Calculated properties

## SnS2, sheet
DFT (PBE) results
lowest optical phonon frequency at Γ (imaginary shown as negative): 187.4 cm-1

## ordered Si0.5Ge0.25Sn0.25 (space group P3m1), pressurized to 2 GPa
GFN1-xTB (tight binding) results
lowest optical phonon frequency at Γ (imaginary shown as negative): 35.19 cm-1

## wurtzite MgO
DFT (PBE) results
lowest optical phonon frequency at Γ (imaginary shown as negative): 186.8 cm-1
relative permittivity ε_r (electronic contribution, averaged over directions): 2.982
zero-frequency electronic refractive index (directional average): 1.727
n_e − n_o: 0.029
measured: MgO (Fm-3m): electronic permittivity 3 (square of refractive index), refractive index 1.71 (at 2000 nm)

## Ba3GeO4 (space group Pm-3m)
MACE-MPA-0 (machine-learned potential) results
lowest optical phonon frequency at Γ (imaginary shown as negative): -372.6 cm-1

## HfWO5 (space group Pmn21)
MACE-MPA-0 (machine-learned potential) results
lowest optical phonon frequency at Γ (imaginary shown as negative): 35.25 cm-1

## CuAlO2 (space group P4mm)
DFT (PBE) results
lowest optical phonon frequency at Γ (imaginary shown as negative): -311.7 cm-1

## Hf8O13 (space group R-3)
DFT (PBE) results
lowest optical phonon frequency at Γ (imaginary shown as negative): -62.13 cm-1

## cubic SrTiO3 (space group Pm-3m), at 4 GPa
DFT (PBEsol) results
lowest optical phonon frequency at Γ (imaginary shown as negative): 51.05 cm-1
relative permittivity ε_r (electronic contribution, averaged over directions): 6.269
zero-frequency electronic refractive index (directional average): 2.504
n_e − n_o: 0.000
measured: SrTiO3 (cubic perovskite, Pm-3m) at ambient pressure: electronic permittivity 5.1 (single crystal, ellipsometry), refractive index 2.38 (at 633 nm, 298 K); SrTiO3 (phase not stated) at ambient pressure: size of the birefringence 0.0024 (single crystal, fully 18O-substituted, approximate low-temperature maximum, under 1.40 kV/cm along [110], rotating analyzer)

## 3R-MoSe2 (space group R3m)
DFT-LDA results
lowest optical phonon frequency at Γ (imaginary shown as negative): 172.5 cm-1

## Zr3CN (space group R3m)
PET-OMAD-S (machine-learned potential) results
lowest optical phonon frequency at Γ (imaginary shown as negative): 121.5 cm-1

## H2HfMoO6 (space group R-3)
DFT (PBE) results
lowest optical phonon frequency at Γ (imaginary shown as negative): -1486 cm-1

## RuCoPtSi6 (space group Imm2)
PET-OMat-S (machine-learned potential) results
remark: doubtful: it relaxed to a cell whose proportions differ from the given one's by over 8%
lowest optical phonon frequency at Γ (imaginary shown as negative): 82.65 cm-1

## ordered InP0.25As0.5Sb0.25 (space group Amm2)
GFN1-xTB (tight binding) results
lowest optical phonon frequency at Γ (imaginary shown as negative): -40.14 cm-1

## Nb6CN2 (space group P312)
SevenNet-0 (machine-learned potential) results
lowest optical phonon frequency at Γ (imaginary shown as negative): 117.5 cm-1

## SrCeO3 (space group P3m1)
PBE+U results
lowest optical phonon frequency at Γ (imaginary shown as negative): 107.1 cm-1

## ordered Cd0.25Mg0.75S0.75Se0.25 (space group P3m1)
DFT (PBEsol) results
lowest optical phonon frequency at Γ (imaginary shown as negative): 38.45 cm-1
relative permittivity ε_r (electronic contribution, averaged over directions): 4.746
zero-frequency electronic refractive index (directional average): 2.179
n_e − n_o: 0.000